We ran DFT-PBEsol on half-Heusler GePtTi (space group F-43m) and found that its calculated Eg^dir is 1.799 eV. We ran GW (G0W0 from PBE) on C (space group Fd-3m) (+1.6% biaxial strain in the (001) plane) and found that its calculated Eg^dir is 6.924 eV. As measured, unstrained C (Fd-3m) has a smallest direct gap of 7.3 eV (ultraviolet reflectance with Kramers-Kronig analysis). When Zn2SeTe (space group P-4m2) (-3.6% biaxial strain in the (001) plane) is calculated with PBE0@PBE, the calculated Eg^dir is 2.558 eV. Measurements on unstrained ZnSe0.5Te0.5 (alloy, F-43m) find a band gap of 2.3 eV. We ran HSE06@PBE on AsB3N2 (space group I-4m2) and found that its calculated Eg^dir is 1.825 eV. When CdZn2Se2Te (space group P3m1) is calculated with DFT-PBE, the calculated Eg^dir is 0.495 eV. We ran DFT-r2SCAN on Al3PAs2 (space group P3m1) (-2% biaxial strain in the (10-10) plane) and found that its calculated Eg^dir is 2.579 eV. We ran DFT-PBEsol on ordered In0.5Al0.5P (space group P-4m2) and found that its calculated Eg^dir is 1.657 eV. Experimentally, In0.5Al0.5P (alloy, F-43m) has a smallest direct gap of 2.61 eV (film, 6e+17 carriers per cm³, p-type cladding layer in laser structure, photoreflectance). We ran PBE+D3(BJ) on antifluorite Na2Se and found that its calculated Eg^dir is 2.198 eV. When ordered In0.5Al0.5N (space group R3m) is calculated with LAK, the calculated Eg^dir is 1.582 eV. Measurements on In0.5Al0.5N (alloy, wurtzite, P63mc) find an optical gap of 2.56 eV (film, sputtered on sapphire, degenerate n-type 10^20-10^21 cm-3, Burstein-Moss shifted). When B3 AlAs (uniaxial strain ε = -3% along [110]) is calculated with GW (G0W0 from PBE), the calculated Eg^dir is 2.592 eV. Experimentally, unstrained AlAs (zincblende, F-43m) has a smallest direct gap of 3.14 eV (300 K, transmission). When ordered AlAs0.5Sb0.5 (space group P-4m2) (uniaxial strain ε = +2.4% along [001]) is calculated with GW (G0W0 from PBE), the calculated Eg^dir is 1.310 eV. We ran DFT-HSE06 on hexagonal InN (P = 1.5 GPa) and found that its calculated Eg^dir is 0.773 eV. Measurements on InN (P63mc) at ambient pressure find a band gap of 0.7 eV (approximate).